Simulation summary

- CsRbK2Sr4Bi4 (space group I4mm), +1.6% (001) biaxial strain: DD-PBE0 photon energy at which the absorption coefficient reaches 10 μm⁻¹ 2.125 eV, reflectivity R(λ = 589 nm) 28.63 %, index of refraction at 589 nm 3.234, extinction coefficient at 589 nm 0.445, index of refraction at 193 nm 1.032, extinction coefficient at 193 nm 1.157
- YLuCl2Br4 (space group C2): HSE06+D3 calculated energy band gap 5.39 eV
- MoNO5 (space group C2/c), P = 4 GPa: PBEsol+DMFT largest persistent d-electron local moment in the paramagnet 0.694 μ_B, highest instantaneous on-site magnetic moment of the d electrons 1.675 μ_B, quasiparticle mass enhancement 1.963
- Pt3HgIn2 (space group P4/mmm), +1.5% (001) biaxial strain: DFT (PBEsol) calculated energy band gap 0.00 eV
- RhCo3Ag3Pt (space group P-4m2): DFT (PBEsol) net magnetic moment μ 0.84 Bohr magnetons per atom
- ZrIrZn5 (space group P4/mmm): DFT (PBEsol) volume 16.4 Å³ per atom
- C4H4O2 (space group P21), +3% (001) biaxial strain: rVV10 volume 10.2 Å³ per atom [observed: unstrained C4H4O2 (P21): volume = 10.86 Å³/atom (298 K, diffraction)]
- YInSe3 (space group R3m): DFT-LDA formation energy from the elements -1.18 eV per atom
- Ru3Co2Ga5 (space group R-3m): MACE-MPA-0 (machine-learned potential) formation energy from the elements -0.30 eV per atom
- GaAl3SbAs3 (space group P3m1): GFN1-xTB (tight binding) volume 23.2 Å³ per atom
- Zr2AgNi3In2 (space group P-4m2), +3% strain along [001], no Poisson relaxation: DFT (PBEsol) N(E) within ~0.2 eV of EF 0.683 states/eV per atom, total energy per atom referenced to zero strain 7.286 meV atom⁻¹, uniaxial stress (tension positive) 4.759 GPa
- GaAl2B2P4N (space group Imm2): PET-MAD-S 1.6 (machine-learned potential) formation energy from the elements -0.38 eV per atom
- CsIO3 (space group R3m), -0.8% (0001) biaxial strain: r2SCAN meta-GGA volume 20.3 Å³ per atom [observed: unstrained CsIO3 (R3m): volume = 20.37 Å³/atom (296 K, diffraction)]
- RhPdIn2 (space group Pm-3m): DFT (PBEsol) volume 16.7 Å³ per atom
- LaC2 (space group C2/m): HSE06 hybrid DFT N(E) within ~0.2 eV of EF 0.095 states/eV per atom
- Ti2FeIr2CuGa2 (space group P-4m2): MACE-MPA-0 (machine-learned potential) (remark: without LO-TO splitting) maximum zone-center phonon frequency (no LO-TO splitting) 254 cm^-1
- ordered Sn0.75Ge0.25 (space group I-42d): r²SCAN+rVV10 (remark: doubtful: it includes the strain energy of another functional's geometry) formation energy from the elements 0.15 eV per atom
- Au4Li3 (space group Immm): HSE06 hybrid DFT formation energy from the elements -0.45 eV per atom
- LaCoIr (space group Imma): MACE-MPA-0 (machine-learned potential) (remark: without LO-TO splitting) maximum zone-center phonon frequency (no LO-TO splitting) 189 cm^-1
- BaFeRhO6 (space group P312), at 3 GPa: r²SCAN-L (remark: doubtful) largest atomic spin magnetic moment 2.027 μ_B
- CuAl2SbSe2 (space group I-4m2): HSE06 hybrid DFT (remark: doubtful: it includes the strain energy of another functional's geometry) formation energy from the elements -0.57 eV per atom
- Cs6AgAuO2 (space group P-6m2): DFT (PBEsol) formation energy from the elements -0.68 eV per atom
- Si2H7NS (space group Cc), +1.5% biaxial strain in the (001) plane: SCAN (remark: doubtful) harmonic mean of the directional hole effective masses 1.899 m_e
- Y5N (space group R-3m): DFT-LDA N(E) within ~0.2 eV of EF 1.079 states/eV per atom
- C2Cl4N3P (space group Cmcm): DFT-LDA harmonic mean of the directional hole effective masses 1.859 m_e
- CeBiTe (space group P4/nmm): DFT (PBEsol) spin polarization near EF 88.94 %, largest atomic spin magnetic moment 0.722 μ_B
- CsInCl3 (space group Pm-3m): optB86b-vdW N(E) within ~0.2 eV of EF 0.180 states/eV per atom
- A7 P, -2% (0001) biaxial strain: r²SCAN+rVV10 calculated energy band gap 0.00 eV [observed: unstrained P (black phosphorus (orthorhombic), Cmce): band gap = 0.33 eV (4.4 K, scanning tunneling spectroscopy)]
- Nb3Ru4Ti (space group I4/mmm): PET-OMat-S (machine-learned potential) volume 15.8 Å³ per atom
- La3Ni2O6 (space group I4/mmm), at 4 GPa: r2SCAN meta-GGA cell length a 3.904 Å, lattice parameter c 19.28 Å, theoretical density 7.120 g cm⁻³, mean NN distance 2.145 Å, min. Ni–1NN distance 1.952 Å, first-shell Ni bond distance (max.) 1.952 Å [observed: La3Ni2O6 (I4/mmm) at ambient pressure: a = 3.969, c = 19.315 Å (298 K, diffraction)]
- CaFe7O12 (space group Im-3): HSE06 hybrid DFT (remark: not the ground state) calculated energy band gap 0.00 eV
- Ru2CoNiAl4 (space group P4/mmm), ordered P4/mmm structure with 33% unlike-atom pairs: SevenNet-0 (machine-learned potential) E − E(P4/mmm order, 100% unlike pairs) -18.97 meV atom⁻¹